α-quartz SiO2 (P3221) by DFT-r2SCAN → average volume per atom 12.6 Å³ per atom; vs experimental value: volume 12.55 Å³/atom (diffraction)
NaNbS3 (R3c) by r²SCAN+rVV10 → average volume per atom 21.4 Å³ per atom
Rb3TaO4 (Pnma) by r²SCAN+rVV10 → average volume per atom 23.8 Å³ per atom
MgCs2SiCl6 (Fm-3m) by r²SCAN+rVV10 → average volume per atom 26.8 Å³ per atom
IrCa4N3 (P21/m) by DFT-PBEsol → average volume per atom 17.6 Å³ per atom
PbBrCl (F-43m) by DFT-r2SCAN → average volume per atom 31.1 Å³ per atom
ZnLiRbO2 (I-4m2) by DFT-r2SCAN → average volume per atom 14.0 Å³ per atom
ThBaO3 (Pnma) by DFT-r2SCAN → average volume per atom 18.3 Å³ per atom; vs experimental value: ThBaO3 (Pm-3m): volume 17.98 Å³/atom (diffraction)
TcSi (Pm-3m) by DFT-PBEsol → average volume per atom 12.7 Å³ per atom
Lu4C3 (I-43d) by DFT-HSE06 → average volume per atom 16.0 Å³ per atom
Mn3V2Si2 (Immm), spin-paired calculation by DFT-r2SCAN → average volume per atom 12.2 Å³ per atom
Ir7Ni (P-6m2) by r²SCAN+rVV10 → average volume per atom 13.7 Å³ per atom
RuLaH4 (Ama2) by r²SCAN+rVV10 → average volume per atom 10.2 Å³ per atom
TaCeLaO6 (P321) by DFT-r2SCAN → average volume per atom 14.5 Å³ per atom
Be8Sc3P8 (P-3m1) by DFT-r2SCAN → average volume per atom 14.5 Å³ per atom
TlBiS2 (I41/amd) by r²SCAN+rVV10 → average volume per atom 26.0 Å³ per atom; vs experimental value: TlBiS2 (R-3m): volume 26.59 Å³/atom (295 K, diffraction)
Li4Si7O16 (Fmm2) by r²SCAN+rVV10 → average volume per atom 13.7 Å³ per atom
Sn2RbCl5 (I4/mcm) by r²SCAN+rVV10 → average volume per atom 28.0 Å³ per atom
CuScSi (P63/mmc) by DFT-r2SCAN → average volume per atom 15.9 Å³ per atom
tetragonal BiOI (P4/nmm) by r²SCAN+rVV10 → average volume per atom 24.5 Å³ per atom; vs experimental value: volume 24.34 Å³/atom (295 K, diffraction)
ordered Sr0.5Ca0.5S2 (I422) by HSE06+D3 → average volume per atom 21.4 Å³ per atom
Li3GeSb3Te7 (R3) by r²SCAN+rVV10 → average volume per atom 28.2 Å³ per atom
Ca3GeTe4 (R3m) by rev-vdW-DF2 → average volume per atom 31.2 Å³ per atom
alpha-Fe2O3 (R-3c) by DFT-r2SCAN → average volume per atom 10.0 Å³ per atom; vs experimental value: volume 10.06 Å³/atom (diffraction)
Cs2Ba2AsP (P4mm) by r²SCAN+rVV10 → average volume per atom 43.0 Å³ per atom
Al6Cu2Pd (P-62m) by DFT-r2SCAN → average volume per atom 14.6 Å³ per atom
GaAuHf (F-43m) by DFT-r2SCAN → average volume per atom 20.0 Å³ per atom
SnWO4 (C2/c) by DFT-r2SCAN → average volume per atom 14.9 Å³ per atom; vs experimental value: SnWO4 (Pnna): volume 13.65 Å³/atom (diffraction)
CeIrN (P42/mmc) by DFT-r2SCAN → average volume per atom 17.3 Å³ per atom
BiCl3 (Pnma) by DFT-r2SCAN → average volume per atom 27.7 Å³ per atom; vs experimental value: BiCl3 (Pna21): volume 27.58 Å³/atom (diffraction)
ordered KMg0.5Hg3.5 (P4/mbm) by DFT-r2SCAN → average volume per atom 27.9 Å³ per atom
MgLiN (P4/nmm) by rev-vdW-DF2 → average volume per atom 9.4 Å³ per atom